First-principles data

We ran DFT (PBEsol) on CoPdNi (space group Imm2, #44) and found that its lattice constant a is 2.590 Å, its b lattice parameter is 3.539 Å, its c-axis length is 7.800 Å, its density is 10.41 g cm⁻³ and its ⟨d_NN⟩ is 2.503 Å.
We ran DFT (r2SCAN) on Hf4Al3 (space group P6/mmm, #191) ((0001) in-plane biaxial strain of +3%) and found that its lattice constant a is 5.485 Å, its c-axis length is 5.321 Å, its density is 9.521 g cm⁻³, its ⟨d_NN⟩ is 2.793 Å, its shortest Hf nearest-neighbour distance is 2.567 Å and its distance from hafnium to the furthest atom in its first coordination sphere is 3.417 Å. When unstrained Hf4Al3 (P6/mmm) is measured, a = 5.334, c = 5.429 Å (powder) and the density is 9.844 g/cm³ (X-ray).
When LiSmS2 (space group R-3m, #166) is calculated with DFT (PBEsol), the lattice constant a is 3.963 Å, the c-axis length is 17.96 Å, the density is 4.514 g cm⁻³ and the ⟨d_NN⟩ is 2.726 Å.
We ran hybrid DFT (HSE06) on BaRhO6I (space group P312) (at 5 GPa) (remark: doubtful: two programs disagree under PBEsol) and found that its lattice constant a is 5.159 Å and its ⟨d_NN⟩ is 1.971 Å.
When Pt2PdTeSe5 (space group Cm, #8) is calculated with DFT (PBEsol), the lattice constant a is 6.595 Å, the b lattice parameter is 11.43 Å, the c-axis length is 4.884 Å, the density is 9.191 g cm⁻³, the ⟨d_NN⟩ is 2.531 Å and the lattice parameter β (conventional cell) is 90.19 °.
When Fe2Pt2PdNi2 (space group C2/m, #12) is calculated with DFT (PBEsol), the lattice constant a is 8.188 Å, the b lattice parameter is 3.736 Å, the c-axis length is 5.911 Å, the density is 13.49 g cm⁻³, the ⟨d_NN⟩ is 2.555 Å and the lattice parameter β (conventional cell) is 98.91 °.
We ran DFT (PBEsol) on PtAg5 (space group P-62m) and found that its lattice constant a is 4.920 Å, its c-axis length is 4.670 Å, its density is 12.46 g cm⁻³ and its ⟨d_NN⟩ is 2.818 Å.
When HgTe (space group Pnma) is calculated with rev-vdW-DF2, the lattice constant a is 9.299 Å, the b lattice parameter is 4.577 Å, the c-axis length is 6.265 Å, the density is 8.175 g cm⁻³ and the ⟨d_NN⟩ is 2.798 Å. Experimentally, HgTe (F-43m) has a density of 8.079 g/cm³ (single crystal, 290 K).
When Hf4ZrS6Se4 (space group P3m1, #156) is calculated with HSE06+D3, the lattice constant a is 3.672 Å, the c-axis length is 30.78 Å, the density is 6.067 g cm⁻³, the ⟨d_NN⟩ is 2.571 Å, the shortest Zr nearest-neighbour distance is 2.545 Å and the distance from zirconium to the furthest atom in its first coordination sphere is 2.675 Å.
When TiNb11 (space group Cmmm, #65) is calculated with DFT (r2SCAN), the lattice constant a is 4.667 Å, the b lattice parameter is 13.99 Å, the c-axis length is 6.594 Å, the density is 8.251 g cm⁻³, the ⟨d_NN⟩ is 2.839 Å and the distance from niobium to the furthest atom in its first coordination sphere is 2.881 Å.
We ran DFT (PBEsol) on CoAgAu5 (space group R3m, #160) (ferromagnetic configuration) and found that its lattice constant a is 2.843 Å, its c-axis length is 48.43 Å, its density is 16.92 g cm⁻³ and its ⟨d_NN⟩ is 2.756 Å.
When dicobalt carbide (space group Pnnm, #58) (uniaxial [001] strain of -0.8%) is calculated with DFT (r2SCAN), the lattice constant a is 4.335 Å, the b lattice parameter is 4.336 Å, the c-axis length is 2.837 Å, the density is 8.087 g cm⁻³, the ⟨d_NN⟩ is 1.882 Å and the shortest C nearest-neighbour distance is 1.882 Å. In experiments on Co2C (Pnnm), a = 4.371, b = 4.447, c = 2.897 Å (diffraction, on the paper's own axes). In experiments on unstrained Co2C (Pnnm), the density is 7.651 g/cm³ (X-ray).
We ran DFT (r2SCAN) on SrPdCu4 (space group P-6m2, #187) and found that its lattice constant a is 5.234 Å, its c-axis length is 4.112 Å, its density is 7.627 g cm⁻³ and its ⟨d_NN⟩ is 2.618 Å.
When C4H6I2N2Zn (space group Cmcm, #63) (at p = 4 GPa) is calculated with HSE06+D3, the lattice constant a is 8.020 Å, the b lattice parameter is 10.26 Å, the c-axis length is 10.05 Å, the density is 3.224 g cm⁻³, the ⟨d_NN⟩ is 1.350 Å and the shortest N nearest-neighbour distance is 1.147 Å. As measured, C4H6I2N2Zn (Cmcm) has a = 8.705, b = 11.391, c = 10.512 Å (220 K, diffraction, on the paper's own axes).
We ran r²SCAN+D3(BJ) on CH3N3O2Se (space group P-1, #2) (at p = 6 GPa) and found that its lattice constant a is 5.378 Å, its b lattice parameter is 5.668 Å, its c-axis length is 7.051 Å, its density is 2.925 g cm⁻³, its ⟨d_NN⟩ is 1.263 Å and its shortest N nearest-neighbour distance is 1.125 Å.
We ran hybrid DFT (HSE06) on CdZn5Se4Te2 (space group P31m) (-1.6% biaxial strain in the (0001) plane) and found that its lattice constant a is 7.121 Å, its c-axis length is 6.933 Å, its density is 5.512 g cm⁻³, its ⟨d_NN⟩ is 2.497 Å, its shortest Se nearest-neighbour distance is 2.440 Å and its distance from selenium to the furthest atom in its first coordination sphere is 2.660 Å.
We ran hybrid DFT (HSE06) on M-type lutetium tantalate (space group C2/c, #15) and found that its lattice constant a is 6.923 Å, its b lattice parameter is 10.88 Å, its c-axis length is 5.030 Å, its density is 9.720 g cm⁻³, its ⟨d_NN⟩ is 1.955 Å and its lattice parameter β (conventional cell) is 130.7 °. In the lab, LuTaO4 (phase not stated) shows a density of 9.75 g/cm³.
We ran DFT (r2SCAN) on HgZnSeTe (space group Pmn21, #31) and found that its lattice constant a is 4.299 Å, its b lattice parameter is 8.750 Å, its c-axis length is 6.075 Å, its density is 6.868 g cm⁻³, its ⟨d_NN⟩ is 2.570 Å and its shortest Hg nearest-neighbour distance is 2.687 Å.
We ran DFT (PBEsol) on GdOH (space group R-3m, #166) ((0001) in-plane biaxial strain of +3%) and found that its lattice constant a is 3.909 Å, its c-axis length is 18.30 Å, its density is 7.168 g cm⁻³, its ⟨d_NN⟩ is 2.306 Å, its shortest O nearest-neighbour distance is 2.290 Å and its distance from oxygen to the furthest atom in its first coordination sphere is 2.315 Å.
When LuV4Cu3O12 (space group Im-3) is calculated with DFT (r2SCAN), the lattice constant a is 7.275 Å, the density is 6.567 g cm⁻³ and the ⟨d_NN⟩ is 1.958 Å.
When Mn3TeO8 (space group P2) is calculated with DFT (r2SCAN), the lattice constant a is 4.500 Å, the b lattice parameter is 5.503 Å, the c-axis length is 4.950 Å, the density is 5.696 g cm⁻³, the ⟨d_NN⟩ is 1.922 Å and the lattice parameter β (conventional cell) is 91.08 °.
When orthorhombic Ni4B3 (at p = 6 GPa) is calculated with DFT (r2SCAN), the lattice constant a is 11.76 Å, the b lattice parameter is 2.960 Å, the c-axis length is 6.470 Å, the density is 7.880 g cm⁻³, the ⟨d_NN⟩ is 1.974 Å and the shortest Ni nearest-neighbour distance is 1.994 Å. When Ni4B3 (Pnma) is measured, a = 11.954, b = 2.982, c = 6.568 Å (diffraction, on the paper's own axes). When Ni4B3 (o-Ni4B3, orthorhombic, Pnma) at ambient pressure is measured, the density is 7.55 g/cm³.
When C6H6N2OS2 (space group P21, #4) (at p = 0.5 GPa) is calculated with r²SCAN+D3(BJ), the lattice constant a is 8.965 Å, the b lattice parameter is 4.617 Å, the c-axis length is 9.939 Å, the density is 1.680 g cm⁻³, the ⟨d_NN⟩ is 1.213 Å and the shortest H nearest-neighbour distance is 1.012 Å.
When Sn6Ge5Si (space group P3m1, #156) ((0001) in-plane biaxial strain of -0.8%) is calculated with DFT (r2SCAN), the lattice constant a is 4.267 Å, the c-axis length is 21.52 Å, the density is 5.402 g cm⁻³, the ⟨d_NN⟩ is 2.606 Å, the shortest Ge nearest-neighbour distance is 2.493 Å and the distance from germanium to the furthest atom in its first coordination sphere is 2.658 Å.
We ran DFT (r2SCAN) on Cs2HfO3 (space group P21/c, #14) and found that its lattice constant a is 7.176 Å, its b lattice parameter is 14.71 Å, its c-axis length is 18.30 Å, its density is 5.291 g cm⁻³, its ⟨d_NN⟩ is 2.274 Å and its lattice parameter β (conventional cell) is 106.4 °.
We ran DFT (r2SCAN) on ScGa2AlN4 (space group Pm) (at 6 GPa) and found that its lattice constant a is 5.150 Å, its b lattice parameter is 3.212 Å, its c-axis length is 5.581 Å, its density is 4.809 g cm⁻³, its ⟨d_NN⟩ is 1.913 Å and its shortest Ga nearest-neighbour distance is 1.901 Å.
We ran DFT (PBEsol) on La4CoAg2 (space group C2/m, #12) (at p = 4 GPa) and found that its lattice constant a is 11.28 Å, its b lattice parameter is 5.043 Å, its c-axis length is 6.257 Å, its density is 8.282 g cm⁻³, its ⟨d_NN⟩ is 2.658 Å and its shortest Co nearest-neighbour distance is 2.521 Å.
We ran DFT (r2SCAN) on WCo4NiSi9 (space group R3m, #160) (uniaxial [1-100] strain of -2.4%) and found that its lattice constant a is 3.726 Å, its c-axis length is 47.19 Å, its density is 6.316 g cm⁻³, its ⟨d_NN⟩ is 2.275 Å, its shortest Ni nearest-neighbour distance is 2.310 Å and its distance from nickel to the furthest atom in its first coordination sphere is 2.473 Å.
We ran DFT (r2SCAN) on famatinite-type In0.75Ga0.25As and found that its lattice constant a is 6.000 Å, its c-axis length is 11.98 Å, its density is 5.497 g cm⁻³, its ⟨d_NN⟩ is 2.535 Å, its shortest Ga nearest-neighbour distance is 2.472 Å and its distance from gallium to the furthest atom in its first coordination sphere is 2.472 Å.
We ran DFT (PBEsol) on cubic Na3SbSe4 (space group I-43m) and found that its lattice constant a is 7.398 Å, its density is 4.155 g cm⁻³, its ⟨d_NN⟩ is 2.706 Å, its shortest Na nearest-neighbour distance is 3.043 Å and its distance from sodium to the furthest atom in its first coordination sphere is 3.043 Å. Experimentally, Na3SbSe4 (I-43m) has a = 7.48 Å (powder XRD).
We ran r²SCAN+rVV10 on C6H18Cr2N12 (space group R-3, #148) (at p = 2 GPa) and found that its lattice constant a is 10.78 Å, its c-axis length is 10.40 Å, its density is 1.724 g cm⁻³, its ⟨d_NN⟩ is 1.120 Å, its shortest Cr nearest-neighbour distance is 2.028 Å and its distance from chromium to the furthest atom in its first coordination sphere is 2.073 Å.
When ThCuPO (space group P4/nmm, #129) ((110) in-plane biaxial strain of +2%) is calculated with DFT (r2SCAN), the lattice constant a is 3.903 Å, the c-axis length is 8.472 Å, the density is 8.819 g cm⁻³, the ⟨d_NN⟩ is 2.408 Å, the shortest P nearest-neighbour distance is 2.417 Å and the distance from phosphorus to the furthest atom in its first coordination sphere is 2.417 Å. Experimentally, unstrained ThCuPO (P4/nmm) has a = 3.894 Å.